Formula, Space group, System, Functional, Result, measured
MgO, Fm-3m, -, PBE+D3(BJ), ρ 3.594 g/cm3; lattice parameter a 4.208 Å, "density 3.58 g/cm³ (Irtran 5), a = 4.2 Å (rock salt, powder XRD)"
B20 RuGe, P213, -, LDA, ρ 10.45 g/cm3; average distance from each atom to its closest neighbor 2.430 Å; lattice parameter a 4.797 Å; mean bond length between the Ru site and its 13 nearest neighbours 2.744 Å, a = 4.847 Å (X-ray diffraction)
Nb5Ge3, I4/mcm, -, PBEsol, ρ 8.692 g/cm3; average distance from each atom to its closest neighbor 2.644 Å; lattice parameter a 10.12 Å; c-axis length 5.097 Å; average distance from the Nb site to the atoms in its nearest-neighbour shell 2.863 Å, "density 8.55 g/cm³ (W5Si3 type, X-ray density), a = 10.165, c = 5.135 Å (tetragonal, X-ray diffraction)"
PbZnSe2, P3m1, -, PBEsol, ρ 6.162 g/cm3; average distance from each atom to its closest neighbor 2.559 Å; lattice parameter a 4.053 Å; c-axis length 8.155 Å; mean bond length between the Zn site and its 4 nearest neighbours 2.463 Å, -
rock-salt SnSb, Fm-3m, +1.6% biaxial strain in the (001) plane, PBEsol, ρ 6.877 g/cm3; average distance from each atom to its closest neighbor 3.034 Å; shortest Sn nearest-neighbour distance 3.034 Å; longest Sn–neighbour distance in the first coordination sphere 3.094 Å; perpendicular strain ε_⊥ along the (001) normal -0.368 %, "unstrained SnSb (B1, Fm-3m): density 6.94 g/cm³"
KLaTa2O6, P4/mmm, -, PBE, ρ 7.921 g/cm3; average distance from each atom to its closest neighbor 2.183 Å; lattice parameter a 4.068 Å; c-axis length 8.055 Å; mean bond length between the Ta site and its 6 nearest neighbours 2.031 Å, -
ordered AlTe0.5Se0.5, R3m, -, PBE+D3(BJ), ρ 3.949 g/cm3; average distance from each atom to its closest neighbor 2.549 Å; lattice parameter a 3.902 Å; mean bond length between the Al site and its 4 nearest neighbours 2.565 Å, -
Ti2Sn3O10, P4_2/mnm, -, PBE, ρ 5.735 g/cm3; average distance from each atom to its closest neighbor 2.004 Å; lattice parameter a 4.758 Å; c-axis length 15.65 Å, -
Cs2NaPb3I9, P-3m1, -, PBE, ρ 4.375 g/cm3; average distance from each atom to its closest neighbor 3.399 Å; lattice parameter a 9.016 Å; c-axis length 11.06 Å; mean bond length between the Na site and its 12 nearest neighbours 4.439 Å, -
Ge2SbSe2I3, Cmcm, -, rev-vdW-DF2, ρ 5.604 g/cm3; average distance from each atom to its closest neighbor 2.846 Å; lattice parameter a 4.204 Å; lattice constant b 13.66 Å; c-axis length 16.63 Å; mean bond length between the Se site and its 4 nearest neighbours 2.734 Å, -
Rb2CdSnBr6, P4/mmm, -, PBE, ρ 3.888 g/cm3; average distance from each atom to its closest neighbor 3.030 Å; lattice parameter a 5.757 Å; c-axis length 11.36 Å; mean bond length between the Cd site and its 6 nearest neighbours 2.824 Å, -
Rb2AgInBr6, Fm-3m, -2.4% biaxial strain in the (001) plane, PBEsol, ρ 4.664 g/cm3; average distance from each atom to its closest neighbor 2.877 Å; shortest Br nearest-neighbour distance 2.643 Å; longest Br–neighbour distance in the first coordination sphere 2.836 Å; perpendicular strain ε_⊥ along the (001) normal 1.982 %, -